Calculated properties

- InGa2AlSb4 (I-4): GGA-PBEsol average volume per atom 30 Å³ per atom
- orthorhombic Al4V4Nb3Ta (Pmm2), (001)-plane biaxial strain: +1%, cell clamped out of plane: PET-MAD-S 1.6 (machine-learned potential) softest optical mode frequency at q = 0 (negative if unstable) 79.75 cm⁻¹
- orthorhombic ZnCaSrAs2 (Cmc21), (100)-plane biaxial strain: +1.6%, cell clamped out of plane: HSE calculated minimum direct band gap 1.327 eV, total energy per atom referenced to zero strain 4.062 meV per atom, avg. in-plane stress (+ = tension) 1.552 GPa
- C (Fd-3m), +2.25% shear strain between [001] and [110]: GGA-PBEsol softest optical mode frequency at q = 0 (negative if unstable) 1277 cm⁻¹, relative permittivity ε_r (electronic contribution, averaged over directions) 5.882, static refractive index n(0) averaged over directions 2.425; vs observed: unstrained C (diamond, Fd-3m): electronic permittivity = 5.7 (from n squared), refractive index = 2.42 (visible light)
- Ba3SeTe2 (Immm): r²SCAN (remark: without LO-TO splitting) highest Γ-point phonon frequency 111 cm⁻¹
- YTiNbIr2 (I-4m2): PET-OMat-S (machine-learned potential) softest optical mode frequency at q = 0 (negative if unstable) 97.99 cm⁻¹
- WC-type zirconium monotelluride, +0.8% (10-10) biaxial strain: GGA-PBEsol average volume per atom 23 Å³ per atom; vs observed: unstrained ZrTe (P-6m2): volume = 23.68 Å³/atom (diffraction)
- MgCu2GeTe4 (I-42m): HSE E_f -0.4 eV per atom